Calculated properties

Calculations on In2Ga2TeS5 [Cm] with rVV10 yield an electron band mass of 0.13 m0.

Calculations on NbPSe [Immm] with hybrid DFT (HSE06) yield an enthalpy of formation of -0.86 eV per atom.

With optB86b-vdW, we obtain for Ta2Pd [I4/mmm] an enthalpy of formation of -0.23 eV per atom.

With DFT (r2SCAN), we obtain for ScCuCoGa [F-43m] (remark: doubtful: a missing or small moment may come from starting with too little spin, or none; without LO-TO splitting) a highest optical phonon frequency at Γ of 277 cm-1.

Experiment gives ZrNi5 (F-43m) a formation enthalpy of -210 kJ/mol. Calculations on AuBe5-type ZrNi5 with hybrid DFT (HSE06) yield an enthalpy of formation of -0.33 eV per atom.

With hybrid DFT (HSE06), we obtain for Al4PAs2Sb [I-4] a volumetric mass density of 3.590 g/cm^3, an average nearest-neighbor distance of 2.449 Å, a unit cell dimension a of 5.751 Å, a c of 11.48 Å and a mean bond length at the Al site for 4-fold coordination of 2.491 Å.

Calculations on BaSiF6 [R-3] with DD-RSH-CAM yield a calculated bandgap energy of 14.45 eV.

With DFT-PBEsol, we obtain for HfAg2Au [I4/mmm] (cell parameters taken from TiAg2Au) an average nearest-neighbor distance of 2.845 Å and an average distance from the Hf site to its 12 nearest neighbors of 2.852 Å.